[PET-MAD-S 1.6 (machine-learned potential)] orthorhombic AuCu2GaTe4 (space group Amm2, no. 38): volume = 27.4 Å³ per atom
[r2SCAN] trigonal CdO (cadmium oxide) (space group P3m1, no. 156): volume = 16.5 Å³ per atom; vs experiment: CdO (Fm-3m): volume 12.94 Å³/atom (diffraction)